- intermetallic PtAu [#123]: r2SCAN meta-GGA volume per atom 16.4 A^3/atom
- beta-tin: r2SCAN meta-GGA C<sub>13</sub> 36.39 GPa, C<sub>33</sub> 90.76 GPa, C<sub>44</sub> 26.45 GPa, VRH Poisson's ratio 0.309 [experiment: C13 = 35.78 GPa (β-Sn (white), 300 K), C33 = 90.6 GPa, C44 = 21.93 GPa (white tin, single crystal, 288 K), Poisson's ratio = 0.36]
- NiSi2 [Fm-3m], -1.5% uniaxial strain along [001]: GFN1-xTB (tight binding) E<sub>strained</sub> − E<sub>unstrained</sub> 0.259 meV/atom, σ (uniaxial, tension positive) -0.250 GPa
- ordered Sc<sub>0.5</sub>Al<sub>0.5</sub>N [#123], -0.5% uniaxial strain along [110]: DFT (PBEsol) volume per atom 9.9 A^3/atom
- wurtzite ZnS [P63mc], +1% biaxial strain in the (0001) plane: DFT (PBEsol) lattice strain Δd/d<sub>0</sub> of the (0001) planes -0.615 %
- CaCd2Sb2 [P-3m1]: DFT (PBEsol) theoretical density 6.048 g/cm^3, mean nearest-neighbour (NN) spacing 2.931 Å, lattice parameter a 4.639 Å, c lattice constant 7.489 Å, mean distance d<sub>avg</sub> of the 7 nearest atoms from the Sb site 3.023 Å [experiment: a = 4.649, c = 7.597 Å (diffraction)]
- TiTaCu2 [P4/mmm]: DFT (PBEsol) volume per atom 14.2 A^3/atom
- B<sub>2</sub>AsSb [#160]: DFT-LDA electron effective mass 0.29 m0